Computed values

| Crystal | Space group | System | Functional | Result | experiment |
|---|---|---|---|---|---|
| CeTe | Cmcm | - | DFT-PBE | theoretical electronic band gap 0.00 eV | - |
| hexagonal Rb2Pt3Se4 | P6/mmm, no. 191 | - | HSEsol | mean atomic volume 52.8 A^3/atom | - |
| rhombohedral Y2Rh3Ga | R-3m, no. 166 | - | DFT-r2SCAN | mass per unit volume 8.68 g/cm³; decomposition energy (negative if stable) -17 meV atom⁻¹; E_coh 5.47 eV per atom; DOS at EF 0.45 per eV per atom | - |
| YAgS2 | R-3m | - | r2SCAN+rVV10 | mass per unit volume 5.13 g/cm³; decomposition energy (negative if stable) 29 meV atom⁻¹; E_coh 4.96 eV per atom | - |
| tetragonal BaRu2C2 | I4/mmm, no. 139 | - | DFT-r2SCAN | net magnetic moment μ 0.00 Bohr magnetons per atom | - |
| KCuTe | P63/mmc | - | DFT-HSE06 | theoretical electronic band gap 1.61 eV | - |
| Bi2O2(TeO3) | P21 | - | DFT-HSE06 | theoretical smallest direct band-gap energy Eg,dir 2.81 eV | Bi2O2(TeO3) (Aem2): band gap 3.21 eV |
| monoclinic Cd2As3I | C2/c, no. 15 | - | r2SCAN+rVV10 | mean atomic volume 26.6 A^3/atom | volume 26.35 Å³/atom (diffraction) |
| Mn3Ta6O11 | P-3m1 | - | DFT-r2SCAN | mass per unit volume 9.74 g/cm³; decomposition energy (negative if stable) 41 meV atom⁻¹; E_coh 6.80 eV per atom | - |
| orthorhombic La(CN2)F | Cmcm, no. 63 | - | DFT-r2SCAN | mass per unit volume 4.95 g/cm³; decomposition energy (negative if stable) -18 meV atom⁻¹; E_coh 6.30 eV per atom | - |
| full-Heusler Co2CrAl | - | - | DFT-PBE | net magnetic moment μ 0.75 Bohr magnetons per atom | saturation moment per atom 0.325 μB (low temperature compared to Tc, SQUID magnetometry) |
| MgFe3O6 | R3 | - | r2SCAN+U | ΔHf -1.83 eV per atom | - |
| monoclinic Sc5B10C4 | P2/m, no. 10 | - | DFT-r2SCAN | theoretical electronic band gap 0.00 eV | - |
| tetragonal CaPr2S4 | I-42d, no. 122 | - | DFT-r2SCAN | mean atomic volume 22.9 A^3/atom | - |
| Rb3ScAs2O6 | P-3m1 | - | DFT-HSE06 | theoretical electronic band gap 4.37 eV | - |
| orthorhombic Tl2Cu2SnSe4 | Ibam, no. 72 | - | r2SCAN+rVV10 | net magnetic moment μ 0.00 Bohr magnetons per atom | - |
| V2FeB4 | Immm | - | DFT-PBE | ΔHf -0.51 eV per atom | - |
| monoclinic Bi2TcO5 | C2/m, no. 12 | - | DFT-HSE06 | maximum on-site magnetic moment 1.41 μ_B; saturation magnetization 0.00 T | - |
| alpha-quartz SiO2 | - | - | r2SCAN+rVV10 | ΔHf -3.06 eV per atom | formation enthalpy -217 kcal/mol (α-quartz) |
| Mn2IrGe | P4/mmm | - | DFT-r2SCAN | mean atomic volume 14.1 A^3/atom | - |
| TiO2-II | - | spin-restricted | r2SCAN+U | ΔHf -3.30 eV per atom | TiO2 (phase not stated): formation enthalpy -944.1 kJ/mol, or -3.262 eV/atom (298 K) |
| rhombohedral ZnSnF6 | R-3, no. 148 | - | DFT-PBE | net magnetic moment μ 0.00 Bohr magnetons per atom | - |
| CsZnAlSe3 | P2221 | - | DFT-HSE06 | theoretical smallest direct band-gap energy Eg,dir 2.80 eV | - |
| orthorhombic NbMn6Ge6 | Immm, no. 71 | - | DFT-r2SCAN | ΔHf -0.16 eV per atom | - |
| orthorhombic Hg3Au2S4 | Pban, no. 50 | - | r2SCAN+rVV10 | mean atomic volume 23.9 A^3/atom | - |
| rhombohedral Li2AuCl3 | R-3m, no. 166 | - | DFT-r2SCAN | theoretical electronic band gap 3.47 eV | - |
| FePd3 | Pmmn | - | DFT-r2SCAN | mass per unit volume 10.83 g/cm³; E_coh 4.39 eV per atom; DOS at EF 0.414 per eV per atom | - |
| tetragonal MnSbO4 | I41md, no. 109 | - | DFT (LDA) | mass per unit volume 6.49 g/cm³; DOS at EF 0.31 per eV per atom | - |
| hexagonal Ti2SbS | P63/mmc, no. 194 | - | DFT-PBE | ΔHf -0.97 eV per atom | - |
| hexagonal YAuAl | P-62m, no. 189 | - | DFT-r2SCAN | theoretical electronic band gap 0.00 eV | - |
| orthorhombic Ag3Sb | Pmmn, no. 59 | - | DFT-r2SCAN | rigidity modulus 19 GPa; Young's modulus 53 GPa | - |
| orthorhombic Sc2Rh5B2 | Pbam, no. 55 | - | DFT-r2SCAN | net magnetic moment μ 0.00 Bohr magnetons per atom | - |